Relaxed structures from a DFT study of Ni on Ge's site in GeO2 (P3121)

They can include metastable forms and reference structures, such as a clean host or a free molecule. Learned potentials proposed many of the starting structures, and made any amorphous part.

A periodic cell (23 Ge, 1 Ni and 48 O atoms, charge +3, net moment 1 μB), relaxed in DD-RSH-CAM with forces of up to 0.18 eV/Å left:
72
Lattice="-4.9875 -8.6387 0 -9.9751 0 0 0 0 -11.3487" pbc="T T T"
Ge -11.048 -2.077 -11.275
O -4.163 -4.555 -10.861
O -6.46 -0.402 -10.927
O -1.676 -0.541 -10.783
O -9.301 -4.857 -10.709
O -8.8 -7.554 -10.106
O -6.278 -3.027 -10.057
O -11.194 -3.088 -9.901
O -13.604 -8.547 -9.752
Ge -5.233 -4.295 -9.532
Ge -2.607 -0.024 -9.467
Ni -10.441 -8.509 -9.357
Ge -10.256 -4.416 -9.344
O -9.183 -0.664 -9.074
O -6.136 -5.657 -9.041
O -3.854 -1.124 -8.895
O -11.234 -5.717 -8.838
O -4.328 -3.793 -8.168
O -6.75 -8.122 -8.101
O -9.142 -3.989 -8.098
O -11.593 -8.301 -7.93
Ge -6.073 -6.615 -7.613
Ge -3.752 -2.303 -7.584
Ge -11.226 -6.74 -7.417
O -2.122 -2.473 -7.102
O -9.525 -6.811 -7.005
O -4.488 -6.807 -7.03
Ge -8.706 -3.278 -6.642
O -7.055 -2.93 -6.574
O -6.986 -5.966 -6.295
O -4.607 -1.66 -6.254
O -12.034 -5.966 -6.124
O -9.601 -1.946 -6.094
Ge -8.556 -6.305 -5.729
Ge -1.296 -1.958 -5.692
Ge -3.672 -6.247 -5.63
Ge -6.124 -1.925 -5.517
O -9.119 -4.591 -5.341
O -1.785 -0.42 -5.151
O -6.814 -0.436 -5.072
O -4.274 -4.746 -5.027
O -11.393 -3.126 -4.415
O -13.799 -7.322 -4.301
O -8.647 -7.249 -4.31
O -5.974 -2.822 -4.038
Ge -10.235 -4.268 -3.914
Ge -12.805 -8.608 -3.76
Ge -7.712 -8.602 -3.795
Ge -5.248 -4.314 -3.709
O -10.956 -5.763 -3.565
O -3.663 -1.315 -3.267
O -6.385 -5.457 -3.165
O -8.806 -1.264 -3.224
O -9.264 -3.866 -2.575
O -6.763 -8.167 -2.436
O -11.841 -8.119 -2.419
O -4.137 -3.983 -2.251
Ge -11.098 -6.623 -2.079
Ge -6.259 -6.632 -1.902
Ge -8.667 -2.384 -1.94
Ge -3.549 -2.284 -1.876
O -4.595 -6.644 -1.461
O -7.039 -2.65 -1.443
O -9.611 -6.949 -1.309
O -1.998 -2.632 -1.28
O -12.026 -5.622 -1.012
Ge -3.705 -5.295 -0.953
O -4.539 -1.754 -0.597
O -7.096 -6.104 -0.503
O -9.453 -1.892 -0.502
Ge -6.153 -2.088 -0.121
Ge -8.713 -6.309 -0.001

A periodic cell (23 Ge, 1 Ni and 48 O atoms, charge +3, net moment 5 μB), relaxed in DD-RSH-CAM with forces of up to 0.19 eV/Å left:
72
Lattice="-4.9875 -8.6387 0 -9.9751 0 0 0 0 -11.3487" pbc="T T T"
Ge -8.724 -6.265 -11.333
Ge -11.149 -2.038 -11.246
O -4.231 -4.444 -10.938
O -9.292 -4.762 -10.758
O -6.47 -0.38 -10.82
O -1.883 -0.559 -10.749
O -8.843 -7.396 -10.042
O -6.086 -2.78 -9.951
O -11.207 -3.058 -9.873
O -13.908 -8.311 -9.756
Ge -5.167 -4.236 -9.513
Ge -7.79 -8.593 -9.44
Ge -10.239 -4.391 -9.37
O -8.73 -0.757 -9.366
O -6.12 -5.566 -9.058
O -11.228 -5.683 -8.873
Ni -6.031 -0.955 -8.943
O -3.943 -1.145 -8.796
O -4.225 -3.812 -8.154
O -6.798 -8.084 -8.142
O -9.116 -3.967 -8.115
O -11.639 -8.338 -7.814
Ge -6.093 -6.591 -7.659
Ge -11.149 -6.771 -7.526
Ge -3.65 -2.335 -7.523
O -4.517 -6.834 -7.07
O -2.023 -2.453 -7.068
O -9.481 -6.83 -7.029
O -7.029 -2.839 -6.657
Ge -8.676 -3.279 -6.648
O -6.991 -5.894 -6.348
O -11.996 -5.991 -6.233
O -4.559 -1.751 -6.2
O -9.527 -1.922 -6.08
Ge -8.538 -6.296 -5.751
Ge -13.592 -6.289 -5.715
Ge -1.214 -1.91 -5.658
Ge -6.089 -1.974 -5.473
O -9.098 -4.575 -5.342
O -4.222 -4.789 -5.08
O -1.725 -0.37 -5.144
O -6.712 -0.479 -4.978
O -13.741 -7.347 -4.366
O -11.337 -3.074 -4.382
O -8.61 -7.226 -4.321
O -6.022 -2.952 -4.049
Ge -10.216 -4.264 -3.904
Ge -7.692 -8.589 -3.802
Ge -5.218 -4.419 -3.764
Ge -12.769 -8.608 -3.743
O -10.964 -5.748 -3.565
O -3.635 -1.345 -3.354
O -6.328 -5.582 -3.223
O -8.792 -1.246 -3.196
O -9.267 -3.853 -2.553
O -6.792 -8.205 -2.392
O -11.849 -8.092 -2.381
O -4.134 -4.015 -2.303
Ge -11.093 -6.596 -2.061
Ge -3.542 -2.307 -1.956
Ge -6.266 -6.666 -1.873
Ge -8.742 -2.354 -1.896
O -4.604 -6.659 -1.408
O -9.589 -6.89 -1.329
O -7.135 -2.675 -1.334
O -2.035 -2.667 -1.272
O -12.038 -5.598 -1.003
Ge -3.717 -5.283 -0.97
O -4.559 -1.7 -0.732
O -7.109 -6.051 -0.525
O -9.571 -1.79 -0.513
Ge -6.131 -1.998 -0.18

A periodic cell (23 Ge, 1 Ni and 48 O atoms, charge +5, net moment 5 μB), relaxed in DD-RSH-CAM with forces of up to 0.37 eV/Å left:
72
Lattice="-4.9875 -8.6387 0 -9.9751 0 0 0 0 -11.3487" pbc="T T T"
Ge -11.077 -2.027 -11.314
O -4.625 -4.174 -11.049
O -13.068 -8.196 -10.913
O -9.485 -4.976 -10.809
O -1.538 -0.526 -10.653
O -7.353 -0.397 -10.552
Ge -11.089 -4.927 -10.281
O -11.594 -3.308 -10.241
O -8.727 -7.526 -10.128
O -6.122 -2.776 -9.738
Ge -2.678 -0.04 -9.455
Ge -5.178 -4.216 -9.262
O -11.669 -6.007 -9.134
O -6.077 -5.604 -9.003
O -3.646 -1.369 -8.962
O -8.721 -2.725 -8.873
Ni -7.116 -1.456 -8.499
O -6.863 -8.097 -8.055
O -4.074 -3.865 -8.046
O -9.103 -3.602 -8.02
O -11.558 -8.529 -7.765
Ge -11.257 -6.891 -7.653
Ge -6.147 -6.63 -7.583
Ge -3.488 -2.305 -7.541
O -9.587 -6.55 -7.27
O -4.588 -6.886 -6.977
O -1.885 -2.449 -6.981
O -6.992 -2.549 -6.657
O -7.11 -5.779 -6.409
Ge -8.598 -3.11 -6.355
O -12.022 -6.12 -6.309
O -4.407 -1.636 -6.246
Ge -8.684 -6.213 -5.893
O -9.453 -1.733 -5.893
Ge -13.584 -6.357 -5.674
Ge -1.183 -1.768 -5.58
Ge -5.902 -1.75 -5.46
O -9.154 -4.478 -5.311
O -1.741 -0.218 -5.16
O -4.099 -4.805 -5.055
O -6.53 -0.316 -4.817
O -8.769 -7.132 -4.457
O -13.755 -7.42 -4.327
O -11.298 -2.895 -4.27
O -5.916 -2.864 -4.141
Ge -7.751 -8.398 -3.867
Ge -5.128 -4.323 -3.817
Ge -10.239 -4.13 -3.798
Ge -12.71 -8.578 -3.629
O -11.175 -5.495 -3.361
O -3.719 -1.129 -3.378
O -6.28 -5.414 -3.229
O -8.529 -1.337 -3.051
O -6.843 -8.015 -2.456
O -9.162 -3.898 -2.509
O -4.054 -3.854 -2.297
O -12.005 -7.891 -2.203
Ge -11.093 -6.496 -1.973
Ge -3.503 -2.076 -1.998
Ge -6.231 -6.522 -1.916
Ge -8.528 -2.472 -1.774
O -9.576 -6.905 -1.373
O -4.558 -6.482 -1.406
O -1.947 -2.415 -1.437
O -6.957 -2.934 -1.193
Ge -3.753 -5.072 -0.975
O -4.55 -1.613 -0.704
O -12.041 -5.471 -0.63
O -7.078 -5.95 -0.544
O -9.422 -2.006 -0.391
Ge -5.737 -2.653 -0.088
Ge -8.643 -6.372 -0.017

A periodic cell (23 Ge, 1 Ni and 48 O atoms, charge +5, net moment 1 μB), relaxed in DD-RSH-CAM with forces of up to 0.14 eV/Å left:
72
Lattice="-4.9875 -8.6387 0 -9.9751 0 0 0 0 -11.3487" pbc="T T T"
Ge -11.073 -2.031 -11.315
O -4.634 -4.173 -11.046
O -13.081 -8.222 -10.817
O -9.488 -4.981 -10.814
O -1.534 -0.527 -10.658
O -7.359 -0.42 -10.477
Ge -11.088 -4.928 -10.276
O -11.584 -3.307 -10.235
O -8.723 -7.528 -10.132
O -6.128 -2.767 -9.745
Ge -2.673 -0.04 -9.457
Ge -5.189 -4.205 -9.264
O -11.672 -6.009 -9.132
O -6.075 -5.603 -9.01
O -3.643 -1.365 -8.961
O -8.705 -2.711 -8.878
Ni -7.148 -1.44 -8.517
O -6.849 -8.096 -8.062
O -4.088 -3.859 -8.044
O -9.1 -3.586 -8.03
O -11.543 -8.534 -7.765
Ge -11.25 -6.895 -7.65
Ge -6.136 -6.626 -7.59
Ge -3.491 -2.301 -7.539
O -9.582 -6.547 -7.275
O -4.578 -6.878 -6.983
O -1.889 -2.452 -6.979
O -6.996 -2.542 -6.664
O -7.103 -5.782 -6.412
Ge -8.598 -3.111 -6.358
O -12.014 -6.121 -6.309
O -4.408 -1.631 -6.246
Ge -8.674 -6.217 -5.897
O -9.459 -1.737 -5.89
Ge -13.578 -6.353 -5.675
Ge -1.187 -1.766 -5.581
Ge -5.905 -1.752 -5.466
O -9.158 -4.475 -5.316
O -1.745 -0.215 -5.161
O -4.086 -4.801 -5.051
O -6.528 -0.317 -4.817
O -8.765 -7.126 -4.457
O -13.755 -7.419 -4.332
O -11.305 -2.892 -4.265
O -5.922 -2.868 -4.147
Ge -7.754 -8.399 -3.866
Ge -5.13 -4.326 -3.823
Ge -10.252 -4.132 -3.796
Ge -12.708 -8.576 -3.631
O -11.176 -5.506 -3.368
O -3.716 -1.137 -3.383
O -6.275 -5.421 -3.23
O -8.533 -1.334 -3.058
O -6.85 -8.021 -2.451
O -9.161 -3.9 -2.518
O -4.054 -3.857 -2.301
O -12.006 -7.894 -2.201
Ge -11.1 -6.494 -1.968
Ge -3.498 -2.08 -2
Ge -6.229 -6.528 -1.914
Ge -8.53 -2.471 -1.785
O -9.579 -6.904 -1.377
O -4.557 -6.487 -1.402
O -1.944 -2.422 -1.437
O -6.953 -2.925 -1.208
Ge -3.76 -5.069 -0.973
O -4.543 -1.612 -0.704
O -12.047 -5.472 -0.631
O -7.078 -5.949 -0.547
O -9.421 -2.006 -0.4
Ge -5.739 -2.644 -0.095
Ge -8.643 -6.375 -0.021

A periodic cell (24 Ge and 48 O atoms), relaxed in HSE06 with forces of up to 0.22 eV/Å left:
72
Lattice="-4.9875 -8.6387 0 -9.9751 0 0 0 0 -11.3487" pbc="T T T"
Ge -13.594 -6.29 -11.345
Ge -8.61 -6.276 -11.339
Ge -6.097 -1.965 -11.344
Ge -11.093 -1.945 -11.345
O -4.231 -4.758 -10.81
O -9.217 -4.737 -10.811
O -6.705 -0.426 -10.821
O -1.732 -0.407 -10.821
O -13.735 -7.37 -9.986
O -8.757 -7.35 -9.975
O -11.242 -3.019 -9.982
O -6.242 -3.031 -9.975
Ge -10.226 -4.322 -9.452
Ge -7.711 -0.018 -9.458
Ge -2.739 -0.009 -9.456
Ge -5.231 -4.34 -9.447
O -3.745 -1.333 -8.96
O -11.254 -5.625 -8.939
O -6.26 -5.64 -8.932
O -8.716 -1.338 -8.947
O -11.723 -8.227 -8.082
O -6.756 -8.235 -8.068
O -9.262 -3.913 -8.062
O -4.257 -3.915 -8.067
Ge -11.114 -6.686 -7.565
Ge -6.127 -6.7 -7.555
Ge -8.62 -2.381 -7.556
Ge -3.638 -2.372 -7.565
O -9.467 -6.913 -7.046
O -4.482 -6.93 -7.046
O -6.989 -2.653 -7.019
O -2.009 -2.62 -7.02
O -11.963 -6.047 -6.186
O -6.971 -6.048 -6.18
O -9.487 -1.692 -6.215
O -4.507 -1.684 -6.222
Ge -8.619 -6.264 -5.67
Ge -3.631 -6.277 -5.673
Ge -6.13 -1.956 -5.671
Ge -1.141 -1.942 -5.673
O -4.25 -4.738 -5.161
O -6.776 -0.429 -5.17
O -1.757 -0.403 -5.158
O -9.215 -4.719 -5.145
O -13.741 -7.331 -4.292
O -8.754 -7.324 -4.292
O -11.226 -2.998 -4.293
O -6.227 -3.003 -4.275
Ge -12.715 -8.636 -3.781
Ge -7.731 -8.631 -3.782
Ge -10.209 -4.305 -3.773
Ge -5.217 -4.324 -3.772
O -11.234 -5.608 -3.261
O -3.754 -1.307 -3.272
O -6.25 -5.616 -3.249
O -8.745 -1.296 -3.242
O -11.697 -8.22 -2.432
O -6.741 -8.222 -2.409
O -9.228 -3.898 -2.394
O -4.205 -3.915 -2.414
Ge -11.097 -6.682 -1.897
Ge -6.118 -6.689 -1.883
Ge -8.601 -2.364 -1.875
Ge -3.604 -2.369 -1.898
O -9.459 -6.912 -1.371
O -4.476 -6.926 -1.372
O -6.961 -2.607 -1.364
O -1.962 -2.584 -1.379
O -11.957 -6.052 -0.519
O -6.967 -6.046 -0.505
O -9.45 -1.713 -0.5
O -4.46 -1.732 -0.521

A periodic cell (24 Ge and 48 O atoms), relaxed in DD-RSH-CAM with forces of up to 0.35 eV/Å left:
72
Lattice="-4.9875 -8.6387 0 -9.9751 0 0 0 0 -11.3487" pbc="T T T"
Ge -8.624 -6.281 -11.335
Ge -6.121 -1.96 -11.335
Ge -1.141 -1.965 -11.344
O -9.219 -4.768 -10.794
O -4.264 -4.777 -10.8
O -1.747 -0.459 -10.793
O -6.717 -0.448 -10.793
O -13.671 -7.334 -10.003
O -8.683 -7.342 -9.985
O -11.2 -3.035 -10.003
O -6.206 -3.022 -9.986
Ge -12.671 -8.611 -9.454
Ge -10.19 -4.304 -9.455
Ge -7.691 -8.628 -9.446
Ge -5.209 -4.308 -9.446
O -11.172 -5.592 -8.899
O -6.211 -5.578 -8.879
O -3.704 -1.264 -8.89
O -8.675 -1.249 -8.889
O -11.7 -8.163 -8.109
O -6.705 -8.173 -8.114
O -9.218 -3.83 -8.122
O -4.22 -3.849 -8.118
Ge -11.092 -6.66 -7.557
Ge -6.11 -6.666 -7.554
Ge -8.611 -2.338 -7.558
Ge -3.621 -2.346 -7.557
O -9.489 -6.892 -6.999
O -4.5 -6.89 -7.016
O -7.012 -2.591 -6.985
O -2.017 -2.577 -7.004
O -11.982 -6.058 -6.217
O -6.992 -6.079 -6.201
O -9.498 -1.735 -6.213
O -4.514 -1.742 -6.218
Ge -13.589 -6.29 -5.671
Ge -8.602 -6.293 -5.655
Ge -11.103 -1.975 -5.664
Ge -6.112 -1.981 -5.651
O -9.191 -4.783 -5.105
O -4.22 -4.788 -5.11
O -6.722 -0.477 -5.101
O -1.736 -0.473 -5.103
O -13.682 -7.368 -4.336
O -8.699 -7.376 -4.322
O -11.181 -3.058 -4.332
O -6.185 -3.048 -4.309
Ge -10.176 -4.328 -3.775
Ge -5.193 -4.337 -3.767
Ge -7.702 -0.006 -3.77
Ge -2.717 -0.02 -3.768
O -11.167 -5.62 -3.243
O -6.2 -5.617 -3.239
O -8.7 -1.288 -3.224
O -3.712 -1.306 -3.229
O -11.731 -8.175 -2.424
O -6.745 -8.186 -2.423
O -9.223 -3.857 -2.425
O -4.228 -3.888 -2.42
Ge -11.121 -6.668 -1.883
Ge -6.133 -6.678 -1.887
Ge -8.619 -2.351 -1.876
Ge -3.632 -2.374 -1.881
O -9.529 -6.916 -1.3
O -4.533 -6.914 -1.32
O -7.014 -2.572 -1.32
O -2.022 -2.584 -1.333
O -12.025 -6.009 -0.58
O -7.029 -6.047 -0.566
O -4.516 -1.75 -0.546
O -9.509 -1.735 -0.542
Ge -3.638 -6.272 -0.007

A periodic cell (23 Ge, 1 Ni and 48 O atoms, charge +5, net moment 1 μB), relaxed in HSE06 with forces of up to 0.18 eV/Å left:
72
Lattice="-4.9875 -8.6387 0 -9.9751 0 0 0 0 -11.3487" pbc="T T T"
Ge -11.056 -2.007 -11.308
O -4.617 -4.178 -11.041
O -9.452 -4.923 -10.811
O -1.538 -0.466 -10.697
O -13.242 -8.14 -10.589
O -7.442 -0.344 -10.387
Ge -11.073 -4.908 -10.263
O -11.592 -3.271 -10.185
O -8.776 -7.501 -10.078
O -6.173 -2.775 -9.75
Ge -2.695 -0.046 -9.455
Ge -5.223 -4.232 -9.252
O -11.69 -6.026 -9.14
O -6.118 -5.657 -9.031
O -3.682 -1.403 -9.005
O -8.736 -2.62 -8.935
Ni -7.189 -1.404 -8.549
O -9.121 -3.542 -8.096
O -6.846 -8.17 -8.019
O -4.11 -3.913 -8.004
O -11.534 -8.574 -7.714
Ge -11.225 -6.903 -7.646
Ge -6.113 -6.676 -7.574
Ge -3.49 -2.326 -7.551
O -9.519 -6.565 -7.321
O -4.504 -6.926 -7.033
O -1.85 -2.483 -7.03
O -6.954 -2.552 -6.728
O -7.039 -5.792 -6.359
Ge -8.583 -3.081 -6.386
O -11.951 -6.1 -6.271
O -4.343 -1.599 -6.211
Ge -8.654 -6.216 -5.891
O -9.429 -1.673 -5.921
Ge -13.556 -6.341 -5.678
Ge -1.183 -1.748 -5.61
Ge -5.893 -1.725 -5.488
O -9.157 -4.465 -5.33
O -1.729 -0.168 -5.192
O -4.098 -4.754 -5.11
O -6.522 -0.268 -4.838
O -8.812 -7.122 -4.427
O -13.784 -7.38 -4.292
O -11.331 -2.874 -4.27
O -6.008 -2.873 -4.165
Ge -7.763 -8.406 -3.869
Ge -5.166 -4.332 -3.851
Ge -10.269 -4.134 -3.794
Ge -12.727 -8.581 -3.628
O -11.225 -5.527 -3.387
O -3.751 -1.16 -3.413
O -6.307 -5.47 -3.268
O -8.601 -1.358 -3.11
O -9.186 -3.947 -2.473
O -6.848 -8.085 -2.417
O -4.066 -3.866 -2.311
O -11.993 -7.961 -2.155
Ge -11.074 -6.532 -1.976
Ge -3.478 -2.084 -2
Ge -6.22 -6.561 -1.913
Ge -8.532 -2.476 -1.789
O -1.895 -2.45 -1.462
O -9.524 -6.932 -1.397
O -4.523 -6.554 -1.407
O -6.912 -2.925 -1.275
Ge -3.75 -5.101 -0.976
O -4.51 -1.565 -0.676
O -12.019 -5.483 -0.617
O -7.03 -5.939 -0.512
O -9.373 -1.965 -0.363
Ge -5.726 -2.633 -0.103
Ge -8.624 -6.361 -0.005

A periodic cell (23 Ge, 1 Ni and 48 O atoms, charge +3, net moment 5 μB), relaxed in HSE06 with forces of up to 0.22 eV/Å left:
72
Lattice="-4.9875 -8.6387 0 -9.9751 0 0 0 0 -11.3487" pbc="T T T"
Ge -11.041 -2.024 -11.296
O -6.451 -0.376 -10.867
O -9.34 -4.794 -10.794
O -4.093 -4.599 -10.792
O -1.767 -0.483 -10.846
O -13.647 -7.881 -9.978
O -8.892 -7.516 -10.006
O -6.3 -3.029 -10.034
O -11.209 -2.992 -9.858
Ni -10.457 -8.611 -9.474
Ge -5.272 -4.322 -9.531
Ge -10.27 -4.372 -9.379
Ge -2.636 -0.025 -9.444
O -14.312 -8.631 -9.338
O -6.188 -5.721 -9.059
O -11.265 -5.706 -8.899
O -3.926 -1.151 -8.911
O -9.103 -4.056 -8.12
O -4.363 -3.873 -8.11
O -11.435 -8.336 -8.025
O -6.801 -8.186 -8.021
Ge -6.075 -6.652 -7.592
Ge -3.783 -2.353 -7.562
Ge -11.154 -6.712 -7.468
O -4.456 -6.878 -7.053
O -2.117 -2.515 -7.123
O -9.466 -6.841 -7.009
Ge -8.697 -3.264 -6.673
O -7.02 -2.932 -6.653
O -6.936 -5.956 -6.234
O -9.589 -1.885 -6.173
O -4.577 -1.646 -6.201
O -12 -6.011 -6.141
Ge -8.536 -6.301 -5.685
Ge -1.293 -1.937 -5.707
Ge -3.668 -6.259 -5.637
Ge -6.128 -1.954 -5.503
O -9.115 -4.573 -5.314
O -1.786 -0.373 -5.173
O -4.265 -4.718 -5.069
O -6.853 -0.432 -5.138
O -11.385 -3.085 -4.384
O -13.831 -7.308 -4.264
O -8.694 -7.254 -4.25
O -6.062 -2.881 -4.018
Ge -10.239 -4.257 -3.852
Ge -12.827 -8.637 -3.769
Ge -2.749 -0.001 -3.776
Ge -5.254 -4.366 -3.701
O -11.032 -5.751 -3.543
O -3.701 -1.389 -3.296
O -8.843 -1.319 -3.258
O -6.389 -5.549 -3.173
O -9.235 -3.917 -2.494
O -6.769 -8.265 -2.383
O -11.817 -8.204 -2.418
O -4.111 -4.067 -2.249
Ge -11.09 -6.683 -2.061
Ge -6.26 -6.704 -1.861
Ge -8.631 -2.386 -1.9
Ge -3.522 -2.345 -1.866
O -9.545 -7.009 -1.355
O -4.579 -6.762 -1.403
O -6.981 -2.641 -1.431
O -1.912 -2.677 -1.338
O -11.986 -5.708 -0.91
Ge -3.69 -5.385 -0.894
O -9.41 -1.805 -0.458
O -4.442 -1.833 -0.522
O -7.077 -6.132 -0.436
Ge -6.134 -1.988 -0.079
Ge -8.739 -6.301 0

A periodic cell (23 Ge, 1 Ni and 48 O atoms, charge +2), relaxed in HSE06 with forces of up to 0.24 eV/Å left:
72
Lattice="-4.9875 -8.6387 0 -9.9751 0 0 0 0 -11.3487" pbc="T T T"
Ge -11.071 -1.991 -11.253
O -6.754 -0.236 -11.14
O -9.251 -4.745 -10.805
O -4.076 -4.592 -10.778
O -1.778 -0.45 -10.813
O -8.954 -7.455 -10.097
O -6.278 -2.921 -10.031
Ni -11.106 -7.706 -9.904
O -11.165 -3.021 -9.842
Ge -5.268 -4.223 -9.538
Ge -2.804 -0.013 -9.479
Ge -10.211 -4.398 -9.391
O -6.24 -5.6 -9.092
O -11.135 -5.822 -8.957
O -8.578 -1.43 -8.991
O -3.813 -1.311 -8.966
O -9.246 -0.444 -8.995
O -11.577 -8.272 -8.152
O -6.88 -8.098 -8.11
O -4.344 -3.89 -8.096
O -9.145 -4.161 -8.032
Ge -6.134 -6.593 -7.669
Ge -3.709 -2.364 -7.592
Ge -11.163 -6.818 -7.41
O -4.511 -6.82 -7.116
O -2.07 -2.607 -7.06
O -9.49 -6.917 -6.903
Ge -8.678 -3.27 -6.66
O -6.999 -2.959 -6.667
O -6.952 -5.918 -6.262
O -12.023 -5.946 -6.183
O -4.518 -1.671 -6.212
O -9.552 -1.885 -6.139
Ge -8.525 -6.282 -5.659
Ge -3.694 -6.23 -5.705
Ge -1.266 -1.937 -5.689
Ge -6.087 -1.945 -5.565
O -9.089 -4.548 -5.28
O -6.848 -0.433 -5.222
O -1.785 -0.363 -5.198
O -4.248 -4.698 -5.065
O -13.842 -7.329 -4.361
O -11.345 -3.015 -4.311
O -8.63 -7.213 -4.204
O -6.036 -2.833 -4.043
Ge -12.806 -8.622 -3.843
Ge -7.695 -8.624 -3.775
Ge -10.203 -4.205 -3.82
Ge -5.239 -4.319 -3.709
O -11.025 -5.689 -3.548
O -8.8 -1.284 -3.251
O -3.674 -1.349 -3.273
O -6.364 -5.523 -3.204
O -11.735 -8.168 -2.553
O -9.205 -3.87 -2.464
O -6.688 -8.255 -2.406
O -4.119 -4.009 -2.236
Ge -11.064 -6.659 -2.091
Ge -6.199 -6.682 -1.897
Ge -8.595 -2.333 -1.868
Ge -3.559 -2.275 -1.815
O -4.513 -6.713 -1.457
O -9.498 -6.911 -1.409
O -6.968 -2.63 -1.376
O -1.977 -2.691 -1.259
O -11.971 -5.725 -0.901
Ge -3.668 -5.319 -0.909
O -7.006 -6.101 -0.479
O -9.464 -1.752 -0.482
O -4.48 -1.702 -0.509
Ge -8.664 -6.26 -0.031
Ge -6.183 -1.806 -0.034

A periodic cell (23 Ge, 1 Ni and 48 O atoms, net moment 4 μB), relaxed in HSE06 with forces of up to 0.26 eV/Å left:
72
Lattice="-4.9875 -8.6387 0 -9.9751 0 0 0 0 -11.3487" pbc="T T T"
Ge -11.09 -1.964 -11.339
O -6.79 -0.413 -10.912
O -9.245 -4.749 -10.828
O -4.218 -4.714 -10.809
O -1.703 -0.415 -10.814
O -13.744 -7.306 -9.956
O -8.733 -7.348 -9.982
O -11.265 -3.045 -9.983
O -6.253 -3.002 -9.998
Ge -7.697 -8.635 -9.454
Ge -10.237 -4.341 -9.454
Ge -5.239 -4.298 -9.455
Ni -7.721 -0.029 -9.441
O -11.256 -5.644 -8.931
O -6.256 -5.607 -8.941
O -8.841 -1.304 -8.922
O -3.732 -1.302 -8.945
O -6.719 -8.208 -8.078
O -9.235 -3.928 -8.088
O -4.26 -3.886 -8.076
O -11.688 -8.257 -8.042
Ge -11.088 -6.707 -7.554
Ge -6.103 -6.668 -7.565
Ge -8.633 -2.386 -7.562
Ge -3.624 -2.356 -7.564
O -9.432 -6.889 -7.057
O -4.457 -6.887 -7.06
O -6.983 -2.608 -7.066
O -1.989 -2.599 -7.037
O -11.935 -6.046 -6.177
O -6.946 -6.027 -6.18
O -9.463 -1.757 -6.164
O -4.491 -1.699 -6.204
Ge -13.581 -6.266 -5.673
Ge -8.592 -6.252 -5.674
Ge -6.131 -1.953 -5.694
Ge -1.136 -1.961 -5.66
O -6.756 -0.425 -5.161
O -9.209 -4.718 -5.149
O -4.211 -4.726 -5.146
O -1.735 -0.414 -5.149
O -13.746 -7.341 -4.309
O -8.738 -7.325 -4.308
O -11.257 -3.031 -4.294
O -6.252 -3.024 -4.324
Ge -7.719 -8.628 -3.786
Ge -10.214 -4.322 -3.783
Ge -5.217 -4.309 -3.788
Ge -7.739 -0.008 -3.787
O -11.227 -5.635 -3.274
O -6.233 -5.615 -3.264
O -3.752 -1.294 -3.27
O -8.762 -1.302 -3.248
O -11.727 -8.228 -2.423
O -6.737 -8.213 -2.409
O -9.227 -3.915 -2.409
O -4.233 -3.892 -2.411
Ge -11.099 -6.698 -1.902
Ge -6.123 -6.676 -1.891
Ge -8.602 -2.381 -1.888
Ge -3.608 -2.356 -1.897
O -9.467 -6.941 -1.368
O -6.953 -2.622 -1.401
O -1.968 -2.583 -1.378
O -4.49 -6.927 -1.347
O -11.958 -6.02 -0.541
O -6.98 -6.023 -0.524
O -9.445 -1.76 -0.498
O -4.463 -1.712 -0.524
Ge -8.615 -6.277 0
Ge -3.615 -6.236 -0.018
Ge -6.113 -1.941 -0.029
